Within GW (G₀W₀@r2SCAN), trigonal GeSb$_{2}$Te$_{4}$ (start: r²SCAN) is found to have a theoretical energy gap of 0.6 eV.
Within G0W0 with spin-orbit coupling, rhombohedral YAuSe$_{2}$ (yttrium gold selenide) (R-3m) is found to have a theoretical energy gap of 2.6 eV.
Within r2SCAN meta-GGA, orthorhombic intermetallic Ba$_{2}$PdTl (Amm2) is found to have a theoretical energy gap of 0.0 eV.
β-SrAl$_{2}$O$_{4}$ (P6$_{3}$) was studied in GW (G₀W₀@r2SCAN), where its theoretical energy gap equals 7.2 eV. When SrAl2O4 (P21) is measured, the band gap is 6.5 eV.
monoclinic LiAlH$_{4}$ (lithium aluminum hydride) (P2$_{1}$/c) was studied in HSE06 hybrid DFT, where its theoretical energy gap equals 4.7 eV.
CsK2Au3Bi2 (R-3m) was studied in r2SCAN+rVV10, where its theoretical energy gap equals 1.0 eV.
monoclinic Ac$_{2}$Zr$_{3}$O$_{9}$ (actinium zirconium oxide) (P2/c) was studied in HSE06 hybrid DFT, where its theoretical energy gap equals 5.2 eV.
Within HSE06 hybrid DFT, orthorhombic Cl5 Nb3 O2 (Pnnm) is found to have a theoretical energy gap of 1.8 eV.
Within G0W0 with spin-orbit coupling, hexagonal As2 Ba2 O1 Zn2 (P-6m2) is found to have a theoretical energy gap of 1.2 eV.
Within G0W0 with spin-orbit coupling, elpasolite Cs$_{2}$LiLaBr$_{6}$ is found to have a theoretical energy gap of 6.7 eV.
Within HSE06 hybrid DFT, tetragonal Cl2 Cs1 S1 Y1 (P4/mmm) is found to have a theoretical energy gap of 3.3 eV.
hexagonal CsCdBr$_{3}$ was studied in HSE06 hybrid DFT, where its theoretical energy gap equals 4.1 eV. In the lab, it shows an optical gap of 4.1 eV (experimental value quoted from earlier work).
Within r2SCAN+rVV10, orthorhombic I2 O1 Zr1 (Immm) is found to have a theoretical energy gap of 1.3 eV.
orthorhombic intermetallic Li$_{2}$PtAu (Imm2) was studied in r2SCAN meta-GGA, where its theoretical energy gap equals 0.0 eV.
Within r2SCAN meta-GGA, monoclinic NaScF$_{4}$ (sodium scandium fluoride) (Cc) is found to have a theoretical energy gap of 6.7 eV.
Na3La3Sn2Se8 (R3m) was studied in r2SCAN meta-GGA, where its theoretical energy gap equals 1.0 eV.
Tl5Se2I (I4/mcm) (start: r²SCAN) was studied in GW (G₀W₀@r2SCAN), where its theoretical energy gap equals 1.3 eV.
Within PBE0, trigonal MgTa$_{2}$O$_{6}$ (magnesium tantalum oxide) (P-31m) is found to have a theoretical energy gap of 6.0 eV. As measured, MgTa2O6 (P42/mnm) has an optical gap of 4.28 eV (at an unstated temperature, from the absorption edge in transmission, on a single crystal).
tau-MnAl (P4/mmm) was studied in r2SCAN meta-GGA, where its theoretical energy gap equals 0.0 eV.
Within HSE06 hybrid DFT, rhombohedral NaAgY$_{2}$S$_{4}$ (sodium silver yttrium sulfide) (R-3m) is found to have a theoretical energy gap of 3.1 eV.
hexagonal N1 Ta3 Te3 (P6$_{3}$/m) was studied in r2SCAN meta-GGA, where its theoretical energy gap equals 0.0 eV.
monoclinic Ca1 Ge1 P2 S6 (P2$_{1}$/c) was studied in HSE06 hybrid DFT, where its theoretical energy gap equals 3.1 eV.
triclinic Nb1 O6 Sb1 Ti1 (P-1) was studied in HSE06 hybrid DFT, where its theoretical energy gap equals 3.4 eV.
tetragonal CsCuF$_{4}$ (cesium copper fluoride) (I4/mcm) was studied in HSE06 hybrid DFT, where its theoretical energy gap equals 4.1 eV.
Within HSE06 hybrid DFT, rhombohedral I6 Pb1 Te1 (R-3) is found to have a theoretical energy gap of 1.4 eV.
Within GW (G₀W₀@r2SCAN), orthorhombic K$_{2}$CdO$_{2}$ (potassium cadmium oxide) (Pbcn) is found to have a theoretical energy gap of 3.3 eV.
Rb2Te3 (Pnma) was studied in HSE06 hybrid DFT, where its theoretical energy gap equals 1.4 eV.
Within HSE06 hybrid DFT, tetragonal Br4 S1 W1 (I4) is found to have a theoretical energy gap of 2.2 eV.
orthorhombic Ag1 Ba1 O9 P3 (P2$_{1}$2$_{1}$2$_{1}$) was studied in r2SCAN+rVV10, where its theoretical energy gap equals 3.6 eV.
Within HSE06 hybrid DFT, Li3AuTe2 (Pn-3m) is found to have a theoretical energy gap of 0.0 eV.
cubic LiTb$_{3}$SnTe$_{3}$ (lithium terbium tin telluride) (Pm-3m) was studied in r2SCAN meta-GGA (remark: 4f levels left out), where its theoretical energy gap equals 0.0 eV.
trigonal Cs1 Sb3 Te2 (P-3m1) (start: r²SCAN) was studied in GW (G₀W₀@r2SCAN), where its theoretical energy gap equals 0.7 eV.